Simulation summary

1. tetragonal Ga$_4$SnSb$_2$Te (space group I$\bar{4}$2m, #121), under 4 GPa: r2SCAN lattice constant a 6.021 Å, lattice constant c 12.10 Å, density 5.822 g/cm³, mean distance to the nearest neighbour 2.587 Å, shortest distance from Te to its first shell of neighbours 2.679 Å, longest distance from Te to its first shell of neighbours 2.679 Å
2. orthorhombic HfNbSi (space group Ima2, #46): PBEsol volume 17.0 Å³ per atom
3. rhombohedral HgCd$_3$STe$_3$ (space group R3m, #160): HSE06 theoretical smallest direct gap 0.638 eV
4. tetragonal Li$_2$InGaO$_4$ (space group I$\bar{4}$, #82): PBEsol volume 11.8 Å³ per atom
5. NbPtTl (space group F-43m): QSGW theoretical band gap 1.02 eV
6. rhombohedral ZnCrF$_6$ (space group R$\bar{3}$, #148), uniaxial [0001] strain of -1.2%: HISS largest spin moment on one atom 1.729 μB, energy relative to the unstrained cell 0.384 meV/atom, uniaxial stress, positive in tension -0.779 GPa
7. tetragonal Mg$_5$PdAl (space group P4/mmm, #123): PET-OMat-S (machine-learned potential) (remark: without LO-TO splitting) highest zone-center phonon 273 cm⁻¹
8. YVO4 (space group I41/amd): GLLB-SC theoretical smallest direct gap 4.960 eV; vs experimental value: optical gap 4.0 eV (absorption edge, approximate)
9. orthorhombic W$_2$CuAl (space group Pmmm, #47), at the lattice parameters of Ti$_2$CuAl: PBEsol density of states within about 0.2 eV of the Fermi level 0.654 states/eV per atom, mean Fermi velocity 4.404 10⁵ m/s, Drude plasma energy (mean over directions) 5.675 eV, resistivity times mean free path, ρλ (mean over directions) 8.620 10⁻¹⁶ Ω m²
10. rhombohedral CuAl$_2$Ga$_3$O$_8$ (space group R3m, #160): PBEsol density of states within about 0.4 eV of the Fermi level 0.439 states/eV per atom, shear modulus (Hill average) 73.73 GPa, Young's modulus (Hill average) 195.5 GPa, highest zone-centre vibration of the computed cell 711.3 cm⁻¹, energy of mixing from CuGa5O8 and CuAl5O8 in the F-43m structure 33.55 meV/atom, Poisson's ratio (Hill average) 0.326
11. Ni5Sn (space group Cmmm): HSE06 density of states within about 0.4 eV of the Fermi level 0.298 states/eV per atom, spin polarisation near the Fermi level -16.94 %, largest spin moment on one atom 0.945 μB
12. orthorhombic PtGeS (space group Pca2$_1$, #29): r2SCAN (remark: without LO-TO splitting) highest zone-center phonon 363 cm⁻¹
13. cubic Zr$_3$TiO (space group Pm$\bar{3}$m, #221): r2SCAN density of states within about 0.2 eV of the Fermi level 0.816 states/eV per atom, Drude plasma energy (mean over directions) 4.312 eV, resistivity times mean free path, ρλ (mean over directions) 10.85 10⁻¹⁶ Ω m²
14. monoclinic Mg$_2$ZrO$_4$ (space group C2/m, #12): mBJ hole mass (harmonic mean over directions) 1.216 m_e
15. monoclinic Cu$_2$InScO$_4$ (space group C2/m, #12), at the lattice parameters of Cu$_2$InAlO$_4$: r2SCAN mean distance to the nearest neighbour 1.858 Å, mean distance from the Sc site to its 6 nearest neighbours 2.057 Å
16. triclinic MgSc$_2$SeS$_2$Te (space group P1, #1): PBEsol (remark: without LO-TO splitting) highest zone-center phonon 340 cm⁻¹
17. 1T-VSe2 (space group P-3m1): r2SCAN+rVV10 lattice constant a 3.409 Å, lattice constant c 6.114 Å, density 5.636 g/cm³, mean distance to the nearest neighbour 2.493 Å, mean distance from V to its 6 nearest neighbours 2.493 Å; vs experimental value: a = 3.352, c = 6.104 Å (octahedral, metal-rich sample)
18. cubic CsRbNaAlH$_6$ (space group F$\bar{4}$3m, #216): PBEsol+D3(BJ) (remark: doubtful: it includes the strain energy of another functional's geometry) formation energy -0.34 eV per atom
19. Mo2WSi6 (space group C222): PBEsol volume 13.3 Å³ per atom
20. trigonal MgSnSe$_2$ (space group P$\bar{3}$m1, #164), at the lattice parameters of MgGeSe$_2$: N12-SX theoretical band gap 0.35 eV
21. orthorhombic NbCoMo$_4$ (space group Cmmm, #65): r2SCAN lowest optical phonon at the zone centre (negative if imaginary) 143.0 cm⁻¹
22. trigonal CaZrTeO$_6$ (space group P312, #149): TPSS (remark: doubtful) hole mass (harmonic mean over directions) 5.667 m_e
23. trigonal BaBeAsH (space group P3m1, #156): r2SCAN electron effective mass 0.79 electron masses
24. rhombohedral Sr$_2$RuGa (space group R3m, #160): r2SCAN (remark: without LO-TO splitting) highest zone-center phonon 246 cm⁻¹
25. HfSi (space group Cmcm): LDA formation energy -0.90 eV per atom; vs experimental value: HfSi (Pnma): formation enthalpy -34 kcal/mol (298 K, listed as formation energy)
26. trigonal BaSi2 (space group P-3m1), at 0.5 GPa: PBEsol+SOC theoretical band gap 0.00 eV; vs experimental value: BaSi2 (Pnma) at ambient pressure: band gap 1.24 eV (diffuse reflectance)
27. cubic Mg$_6$TiO$_8$ (space group Fm$\bar{3}$m, #225), uniaxial [001] strain of +1.5%: HSE06 volume 10.0 Å³ per atom
28. trigonal Al$_3$PN$_2$ (space group P3m1, #156): PET-OMAD-S (machine-learned potential) volume 13.2 Å³ per atom
29. tetragonal vanadium(V) fluoride (space group P4/n, #85), under 1.5 GPa: GW (G0W0 from PBEsol) theoretical band gap 7.31 eV
30. Ge4Sn3C (space group Pm): LDA theoretical band gap 0.00 eV
31. rhombohedral Al$_5$P$_2$AsSb$_2$ (space group R3m, #160), (0001)-plane biaxial strain: -1%: r2SCAN lattice constant a 4.054 Å, lattice constant c 50.61 Å, density 3.564 g/cm³, mean distance to the nearest neighbour 2.457 Å, shortest distance from Al to its first shell of neighbours 2.372 Å, longest distance from Al to its first shell of neighbours 2.656 Å
32. cubic TiPdNiSn (space group F$\bar{4}$3m, #216): HSE06 (remark: without LO-TO splitting) highest zone-center phonon 204 cm⁻¹